WCaSe<sub>4</sub> (I4<sub>1</sub>/a) by PET-MAD-S 1.6 (machine-learned potential) → bulk modulus 38 GPa
SnCs<sub>2</sub>BrCl<sub>3</sub>I<sub>2</sub> (Fmm2) by HSE06 → lattice constant a 10.84 Å, lattice constant b 11.39 Å, lattice constant c 11.51 Å, density 3.858 g/cm³, mean distance to the nearest neighbour 2.892 Å, mean distance from Cs to its 12 nearest neighbours 3.987 Å
Ag<sub>3</sub>RuY<sub>4</sub> (P4/mmm) by PET-OMat-S (machine-learned potential) → elastic constant C44 32.82 GPa, Poisson's ratio (Hill average) 0.321, longitudinal speed of sound in a polycrystal 3.983 km/s, transverse speed of sound in a polycrystal 2.044 km/s, elastic Debye temperature 239.8 K
W<sub>3</sub>Te<sub>4</sub> (P6<sub>3</sub>/m), +3% strain along [1-100], no Poisson relaxation by PET-OMat-S (machine-learned potential) (remark: without LO-TO splitting) → highest zone-center phonon 198 cm⁻¹
Pt<sub>2</sub>TiS<sub>3</sub>Se<sub>3</sub> (Cm) by PET-OMAD-S+D3(BJ) (machine-learned potential) (remark: without LO-TO splitting) → highest zone-center phonon 410 cm⁻¹
Be<sub>3</sub>Hg<sub>2</sub>S<sub>5</sub> (R3m) by PBEsol → formation energy -0.61 eV per atom
Ga<sub>2</sub>Y<sub>2</sub>Se (R-3m) by HSE06 → computed band gap 0.00 eV
GaTlSSe (R3m) by rVV10 → lowest optical phonon at the zone centre (negative if imaginary) 20.19 cm⁻¹
TiHfZnMgN<sub>4</sub> (P2/m) by PBEsol → shear modulus (Hill average) 117.4 GPa, Young's modulus (Hill average) 296.5 GPa, highest zone-centre vibration of the computed cell 686.0 cm⁻¹, Poisson's ratio (Hill average) 0.263, longitudinal speed of sound in a polycrystal 6.997 km/s, transverse speed of sound in a polycrystal 3.970 km/s
Ba3P2O2Se6 (P-3m1), +0.75% biaxial strain in the (0001) plane by r2SCAN → lattice constant a 7.330 Å, lattice constant c 7.954 Å, density 4.395 g/cm³, mean distance to the nearest neighbour 2.138 Å, shortest distance from O to its first shell of neighbours 1.514 Å, longest distance from O to its first shell of neighbours 1.514 Å
SnZnP<sub>2</sub> (P-4m2), -0.8% isotropic strain within the (001) plane by CAM-B3LYP → computed smallest direct gap 3.974 eV; vs measured: unstrained SnZnP2 (chalcopyrite, I-42d): band gap = 1.45 eV
GaCuSrBa (R3m) by r2SCAN+rVV10 → formation energy -0.25 eV per atom
ramsdellite TiO2 (Pnma), +1.2% biaxial strain in the (100) plane by r2SCAN → static dielectric constant 66.9; vs measured: unstrained TiO2 (rutile, P42/mnm): static permittivity = 100 (ceramic)
AlCd<sub>2</sub>LiSe<sub>4</sub> (I-42m) by MN15 → computed band gap 3.82 eV
Au<sub>5</sub>Sr (P6/mmm) by r2SCAN → density 13.92 g/cm³, mean distance to the nearest neighbour 2.898 Å, lattice constant a 5.664 Å, lattice constant c 4.605 Å, mean distance from the Au site to its first shell of neighbours 2.827 Å; vs measured: a = 5.627, c = 4.616 Å (diffraction)
TiNi5Al4 (P4/mmm) by MACE-MPA-0 (machine-learned potential) → formation energy -0.60 eV per atom
InKCl<sub>3</sub> (R3), -0.5% isotropic strain within the (0001) plane by PBEsol → lowest optical phonon at the zone centre (negative if imaginary) 54.58 cm⁻¹, mean electronic relative permittivity 3.556, long-wavelength refractive index (mean over directions) 1.886
Rb<sub>2</sub>CsSbF<sub>6</sub> (R3) by HSE06+BSE → binding energy of the lowest direct exciton 1.855 eV, energy of the lowest bright exciton 3.818 eV, refractive index at 589 nm with excitons 1.659
Ca<sub>3</sub>NF<sub>3</sub> (P2<sub>1</sub>/m) by PET-MAD-S 1.6 (machine-learned potential) → bulk modulus 68 GPa
Ga<sub>4</sub>CuAg (P4/mmm) by PBEsol → density of states within about 0.4 eV of the Fermi level 0.293 states/eV per atom
ZnCd<sub>7</sub>Se<sub>8</sub> (P3m1) by PBEsol → hole mass (harmonic mean over directions) 0.174 m_e, shear modulus (Hill average) 15.70 GPa, Young's modulus (Hill average) 42.85 GPa, elastic constant C11 73.49 GPa, elastic constant C12 43.88 GPa
HgCa<sub>2</sub>I<sub>4</sub> (R-3m) by r2SCAN → electron effective mass 0.83 electron masses
IrNaTe<sub>2</sub> (P-3m1) by PBEsol → bulk modulus 50 GPa
Pt<sub>4</sub>Fe (C2/m) by rVV10+SOC → magnetic moment 0.69 μB per atom